Computed values

At the r2SCAN+rVV10 level, TaRh2Al(100) (No. 139) (d_slab = 10.1 Å) shows a density of states within about 0.2 eV of the Fermi level of 0.607 states/eV per atom. According to HSE06 hybrid DFT, Li substituting for Na (4-fold site) in Na2Ga2O2SSe (Pm) (1 in 8) has a calculated widest gap near the Fermi level of 3.521 eV and a calculated gap between filled and empty levels of 3.521 eV. At the PBEsol+D3 level, K4Cu2AsSb (No. 38) shows a volume of 27.8 Å³/atom. According to PET-OMAD-S (machine-learned potential), SrSiAs2 (No. 122) has a shear modulus (Hill average) of 13.34 GPa, a Young's modulus (Hill average) of 36.44 GPa, an elastic constant C11 of 110.4 GPa, an elastic constant C12 of 45.84 GPa, an elastic constant C13 of 30.55 GPa and an elastic constant C33 of 39.55 GPa. According to r2SCAN meta-GGA, the (11-20) surface of Ti3WAl2C2 (P3m1) (6.0 Å film) has a mean distance to the nearest neighbour of 2.194 Å, a distance between the film's outermost nuclei of 4.642 Å and a shortest distance between two atoms of 1.972 Å. At the PET-MAD-S 1.6 (machine-learned potential) level, LaZrAs (No. 129) (remark: without LO-TO splitting) shows a highest zone-center phonon of 229 cm-1. At the DFT (PBEsol) level, a neutral Sn vacancy (3-fold site) in Sn4Bi2P (No. 166) (28 atoms per supercell) shows a density of states within about 0.4 eV of the Fermi level of 0.515 states/eV per atom. At the r2SCAN meta-GGA level, Y3NiCu2Al3(10-10) (No. 189) (d_slab = 6.0 Å) shows a mean distance to the nearest neighbour of 2.616 Å, a distance between the film's outermost nuclei of 4.669 Å and a shortest distance between two atoms of 2.504 Å. According to r2SCAN meta-GGA, the (100) surface of RaBe2P2 (I4/mmm) (9.4 Å film) has a surface energy of 0.88 J/m2. According to r2SCAN meta-GGA, ZrTaAlC (No. 44) has a density of states within about 0.4 eV of the Fermi level of 0.316 states/eV per atom and an energy of mixing from Ta2AlC and Zr2AlC in the P63/mmc structure of -7.112 meV/atom. According to DFT (PBEsol), ZrPtGe(11-20) (No. 186) (d_slab = 4.3 Å) has a work function of 4.55 eV. According to BEEF-vdW, Co2B (No. 140) has a density of states within about 0.4 eV of the Fermi level of 1.021 states/eV per atom, a spin polarisation near the Fermi level of -51.45 % and a largest spin moment on one atom of 1.020 μB. In experiments on Co2B (I4/mcm), the ordered moment is 0.764 μB (for Co, saturation magnetization). At the r2SCAN meta-GGA level, TiVSi (No. 129) shows a density of states within about 0.4 eV of the Fermi level of 0.548 states/eV per atom. According to rev-vdW-DF2, Pt3SSe3Te2 (No. 8) has a density of states within about 0.4 eV of the Fermi level of 0.261 states/eV per atom. According to DFT (PBEsol), C substituting for O in Zr4O (Pm-3m) (1 in 7) has a density of states within about 0.4 eV of the Fermi level of 0.814 states/eV per atom. According to r2SCAN meta-GGA, YRhPO (No. 129) has a lattice constant a of 3.932 Å, a lattice constant c of 8.042 Å, a density of 6.377 g/cm³, a mean distance to the nearest neighbour of 2.290 Å and a shortest distance between two atoms of 2.244 Å. At the MS-B86bl level, La2Rh4AuAs3 (P-4m2) (remark: doubtful: the average over energy may be far from the value at the Fermi level itself, and can even change the other way) shows a density of states within about 0.4 eV of the Fermi level of 0.575 states/eV per atom. According to SCAN+rVV10, Cd4HgS3Te2 (Cm) has a calculated smallest direct gap of 0.319 eV. At the DFT (PBEsol) level, a Cu dopant on a Ta site in L12 TaRh3 (No. 221) (substitution level 1/8) shows a density of states within about 0.4 eV of the Fermi level of 0.752 states/eV per atom. At the HSE03 level, Fe7Co2(10-10) (No. 164) (d_slab = 3.4 Å) (remark: doubtful: it includes the strain energy of another functional's geometry) shows a surface energy of 2.39 J/m2. According to rSCAN, LaTaO4 (No. 88) has a calculated smallest direct gap of 5.320 eV. At the TASK level, a Cr dopant on a B site in BN (No. 216) (substitution level 1/27) shows a net spin moment of the cell of 3 μB and a largest spin moment on one atom of 2.705 μB. According to HSE06 hybrid DFT, a neutral O vacancy (next to 3 Ti) in TiNbO4 (No. 51) (24 atoms per supercell, pure elements as reference) (remark: doubtful: it includes the strain energy of another functional's geometry) has a formation energy of 5.44 eV. According to r2SCAN meta-GGA, V6Co5Ir (Immm) has a density of states within about 0.4 eV of the Fermi level of 0.725 states/eV per atom, a spin polarisation near the Fermi level of 68.92 % and a largest spin moment on one atom of 1.567 μB. At the Stillinger-Weber (force field) level, CdHg3Se4 (No. 215) shows a volume of 28.0 Å³/atom. At the r2SCAN+rVV10 level, a Zn dopant on a Bi site in YBiO3 (No. 15) (substitution level 1/8) shows a calculated widest gap near the Fermi level of 2.676 eV and a calculated gap between filled and empty levels of 0.706 eV. Measurements on YBiO3 (defective fluorite-type cubic, Fm-3m) find a smallest direct gap of 3.6 eV (film, spectroscopic ellipsometry and optical transmission). At the rigid-ion Morse (force field) level, rock-salt BaO (No. 225) shows a longitudinal speed of sound in a polycrystal of 3.969 km/s, a transverse speed of sound in a polycrystal of 2.186 km/s and an elastic Debye temperature of 263.6 K. Experimentally, it has a longitudinal speed of sound of 4.489 km/s (rock salt, 280 K, adiabatic, Hill average of single-crystal constants, ultrasonic pulse), a transverse speed of sound of 2.43 km/s (rock salt, 298 K, adiabatic, Hill average of single-crystal constants, ultrasonic pulse) and a Debye temperature of 370 K (rock salt, calorimetric, from very high temperature heat capacity). At the r2SCAN meta-GGA level, a neutral Nb vacancy (site 1 of 4) in TaNb7P8 (No. 35) (32 atoms per supercell, pure elements as reference) shows a formation energy of 4.73 eV. At the HSE06 hybrid DFT level, GaAlB2P4(010) (No. 8) (d_slab = 7.0 Å) shows a calculated smallest direct gap of 1.693 eV. According to HSE06 hybrid DFT, ZnIn2SSe3 (P1) has a calculated widest gap near the Fermi level of 2.045 eV and a calculated gap between filled and empty levels of 2.045 eV. At the DFT (PBEsol) level, an Y dopant on a W site in hexagonal WN (No. 187) (substitution level 1/18) shows a density of states within about 0.4 eV of the Fermi level of 0.479 states/eV per atom. At the EAM (force field) level, FeCoNi8 (No. 83) shows a transverse speed of sound in a polycrystal of 2.952 km/s and an elastic Debye temperature of 441.9 K.